Computed values

PBEsol gives Ge2Pb5Sn3 (Imm2, No. 44) an E_f of 0.23 eV atom⁻¹.
GAM predicts that CaIrAlO6 (P-31c) has a theoretical band gap E_g of 0.00 eV.
rVV10 predicts that CGeSi (P-3m1, No. 164) has a DOS within ~0.2 eV of E_F of 0.176 states/eV per atom.
r2SCAN predicts that HgMgPd2Sr (I-4m2, No. 119) (same cell size and shape as SrMgPd2Zn) has a stiffness matrix element C33 of 149.2 GPa, a stiffness matrix element C44 of 22.41 GPa, a Poisson's ratio (Voigt–Reuss–Hill average) of 0.400, a longitudinal sound speed in the polycrystalline material of 3.825 km s⁻¹, a transverse elastic wave velocity in the polycrystal of 1.562 km s⁻¹ and a θ_D from elastic constants of 191.5 K.
PET-OMat-S (machine-learned potential) gives CuMo2Ti (P4mm, No. 99) a stiffness matrix element C44 of 70.51 GPa, a Poisson's ratio (Voigt–Reuss–Hill average) of 0.320, a longitudinal sound speed in the polycrystalline material of 5.699 km s⁻¹, a transverse elastic wave velocity in the polycrystal of 2.933 km s⁻¹ and a θ_D from elastic constants of 396.8 K.
BEEF-vdW predicts that θ-Al2Cu (I4/mcm, No. 140) has a DOS within ~0.2 eV of E_F of 0.339 states/eV per atom.
SevenNet-l3i5+D3(BJ) (machine-learned potential) predicts that As7BiO12 (P1, No. 1) has a minimum optical phonon frequency ω_min at the Γ point (imaginary modes negative) of 44.77 cm⁻¹.
PBEsol gives Ba3GaO (Pm-3m, No. 221) a bulk modulus of 37 GPa.
SevenNet-l3i5 (machine-learned potential) predicts that Au3CoIn3Ni3 (P3m1, No. 156) has a minimum optical phonon frequency ω_min at the Γ point (imaginary modes negative) of 38.27 cm⁻¹.
PBEsol gives Ru2Ni6Si3Ge (Pm) (-0.5% biaxial strain in the (100) plane) a DOS within ~0.4 eV of E_F of 0.601 states/eV per atom, an E_strain of 0.465 meV atom⁻¹ and a mean in-plane stress (negative in compression) of -1.307 GPa.
HSE06 predicts that NpSi3 (P4/mmm, No. 123) (+1.6% biaxial strain parallel to (001)) has a theoretical band gap E_g of 0.00 eV.
HSE06+D3 gives C2H5N11O2 (P-1) (at 1.5 GPa) a volume per atom of 9.7 Å³ per atom. Experiment gives C2H5N11O2 (P-1) at ambient pressure a volume of 10.44 Å³/atom (153 K, diffraction).
PBEsol gives LaO6RbV2 (Fm-3m, No. 225) a DOS within ~0.2 eV of E_F of 0.327 states/eV per atom.
r²SCAN+D3(BJ) gives S2Se4TaZr2 (P3m1, No. 156) a DOS within ~0.2 eV of E_F of 0.377 states/eV per atom.
WC predicts that C3Y2Zr (P-3m1, No. 164) has a DOS within ~0.2 eV of E_F of 0.622 states/eV per atom.
EAM (force field) gives Cu (Fm-3m) (+1.5% uniaxial strain along [001]) an E_strain of 0.575 meV atom⁻¹ and a stress along the uniaxial loading direction (positive for tension) of 1.069 GPa.
r2SCAN gives CdHg3S2SeTe (Imm2, No. 44) (Imm2 ordering, 100% unlike pairs) (remark: doubtful) an E_f of -0.31 eV atom⁻¹.
PBEsol gives Sr3MnO (Pm-3m) a net spin moment of 0.83 μB per atom.
rVV10 gives Ta2PdS6 (C2/m) (+1% biaxial strain in the (100) plane) a volume per atom of 20.3 Å³ per atom. As measured, unstrained Ta2PdS6 (C2/m) has a volume of 19.25 Å³/atom (diffraction).
PBEsol predicts that Be8HfTa3 (Fmmm) has an E_f of -0.18 eV atom⁻¹.
r2SCAN gives MnRhZr2 (Cmmm, No. 65) a volume per atom of 16.8 Å³ per atom.
PBEsol gives BiCu2LaO2Te2 (Cmm2, No. 35) (atomic ordering with P4mm symmetry) (remark: doubtful: it relaxed to a cell whose proportions differ from the given one's by over 8%) a volume per atom of 19.4 Å³ per atom.
PBEsol predicts that cubic Pb2ScNbO6 (Fm-3m) has a theoretical band gap E_g of 2.53 eV. Experiment gives Pb2ScNbO6 (alloy, Pm-3m) a band gap of 3.2 eV (optical absorption edge).
r²SCAN+D3(BJ) gives SSe2 (P2_1, No. 4) (at 4 GPa) an orientationally averaged effective hole mass (harmonic average) of 0.708 m0.
HSE06 predicts that LiO2 (P42/mnm) has a DOS within ~0.2 eV of E_F of 0.549 states/eV per atom and an energy relative to the Pnnm phase of 228.9 meV atom⁻¹.
r2SCAN predicts that Hg2MgTe4Zn (R3m, No. 160) has a volume per atom of 33.3 Å³ per atom.
r2SCAN gives Ga5Al2P4Sb3 (R3m) an E_f of -0.31 eV atom⁻¹.
HSE06 gives AsIn3P2 (P-4m2, No. 115) (P-4m2 ordering, 44% unlike pairs) a theoretical band gap E_g of 1.03 eV.
PBEsol predicts that B2InO6Tl (R-3, No. 148) (-1% biaxial strain parallel to (11-20)) has an effective mass of electrons of 0.44 m0.
PET-OMat-S (machine-learned potential) predicts that K2MgZrSe3S (C2/m) (C2/m order with 50% unlike pairs) has a transverse elastic wave velocity in the polycrystal of 2.504 km s⁻¹ and a θ_D from elastic constants of 279.3 K.
PBEsol predicts that In2Ga5PAs6 (R3m) has an E_f of -0.26 eV atom⁻¹.
PBEsol+SOC gives AlFeNi2C (P4/mmm) a theoretical band gap E_g of 0.00 eV.